DFT results

## ceria (cerium(IV) oxide), (110) biaxial strain, ε = -1.5%
r²SCAN results
remark: without LO-TO splitting
highest optical phonon frequency at Γ: 462 cm-1
observed: unstrained CeO2 (fluorite, Fm-3m): highest zone-centre phonon = 465 cm⁻¹

## Cs2CoS2F (P-3m1), +1.5% uniaxial strain along [0001]
PBEsol results
remark: without LO-TO splitting
highest optical phonon frequency at Γ: 333 cm-1

## LiNTeTh (#166)
r²SCAN results
remark: without LO-TO splitting
highest optical phonon frequency at Γ: 575 cm-1

## AgF<sub>6</sub>Ti (#2), (001) biaxial strain, ε = +0.5%
PBEsol results
remark: without LO-TO splitting
highest optical phonon frequency at Γ: 618 cm-1

## Au<sub>2</sub>InSnSr (#44)
r²SCAN results
remark: without LO-TO splitting
highest optical phonon frequency at Γ: 176 cm-1

## GeInLa (#156)
PBEsol results
remark: without LO-TO splitting
highest optical phonon frequency at Γ: 195 cm-1

## CaPt2GaGe (I4mm)
PBEsol results
remark: without LO-TO splitting
highest optical phonon frequency at Γ: 262 cm-1

## ilmenite nickel titanium oxide (#148), +1.5% [1-100] uniaxial strain
PBEsol results
remark: not the ground state; without LO-TO splitting
highest optical phonon frequency at Γ: 654 cm-1
observed: unstrained NiTiO3 (R-3): highest zone-centre phonon = 705 cm⁻¹ (powder, Raman spectroscopy)

## Ga<sub>4</sub>In<sub>2</sub>PSb<sub>5</sub> (#156), (11-20) biaxial strain, ε = +2.4%
MACE-MPA-0 (machine-learned potential) results
remark: without LO-TO splitting
highest optical phonon frequency at Γ: 314 cm-1

## MoN<sub>3</sub>Ta<sub>2</sub> (#155), +1% [0001] uniaxial strain
HSE06 results
remark: without LO-TO splitting
highest optical phonon frequency at Γ: 592 cm-1

## Fe<sub>2</sub>W (#227)
r²SCAN results
remark: without LO-TO splitting
highest optical phonon frequency at Γ: 452 cm-1

## TaPt3 (Pm-3m)
LDA results
remark: without LO-TO splitting
highest optical phonon frequency at Γ: 164 cm-1

## AgAl<sub>2</sub>CuO<sub>4</sub> (#187)
PBEsol results
remark: without LO-TO splitting
highest optical phonon frequency at Γ: 809 cm-1

## InS<sub>3</sub>Sb (#36)
PET-OMat-S+D3(BJ) (machine-learned potential) results
remark: without LO-TO splitting
highest optical phonon frequency at Γ: 315 cm-1

## 3R-molybdenum(IV) sulfide
LDA results
remark: without LO-TO splitting
highest optical phonon frequency at Γ: 471 cm-1
observed: MoS2 (P63/mmc): highest zone-centre phonon = 470 cm⁻¹ (300 K, infrared reflectivity)

## ordered Si<sub>0.4</sub>Ge<sub>0.6</sub> (#74)
PBEsol results
remark: without LO-TO splitting
highest optical phonon frequency at Γ: 467 cm-1

## kesterite CZGeS, (100) in-plane biaxial strain of +3%, no out-of-plane cell relaxation
PET-OMAD-S+D3(BJ) (machine-learned potential) results
remark: without LO-TO splitting
highest optical phonon frequency at Γ: 345 cm-1

## CuPd<sub>2</sub>Pt (#123)
N12 results
remark: without LO-TO splitting
highest optical phonon frequency at Γ: 229 cm-1

## molybdenum diarsenide (#227)
PBEsol results
remark: without LO-TO splitting
highest optical phonon frequency at Γ: 337 cm-1

## half-Heusler AsHfIr
MACE-MPA-0 (machine-learned potential) results
remark: without LO-TO splitting
highest optical phonon frequency at Γ: 165 cm-1

## RuTeZr (#216), +1.6% [111] uniaxial strain
PBEsol results
remark: without LO-TO splitting
highest optical phonon frequency at Γ: 214 cm-1

## Hf<sub>3</sub>SSe<sub>4</sub>Te (#156), +1% [11-20] uniaxial strain
rVV10 results
remark: without LO-TO splitting
highest optical phonon frequency at Γ: 279 cm-1

## ordered Ba<sub>0.5</sub>Sr<sub>0.5</sub>AgP (#164), (0001) biaxial strain, ε = -2.4%
PET-MAD-S 1.6 (machine-learned potential) results
remark: without LO-TO splitting
highest optical phonon frequency at Γ: 252 cm-1

## NaICl2 (C2/c)
HSE06 results
remark: without LO-TO splitting
highest optical phonon frequency at Γ: 271 cm-1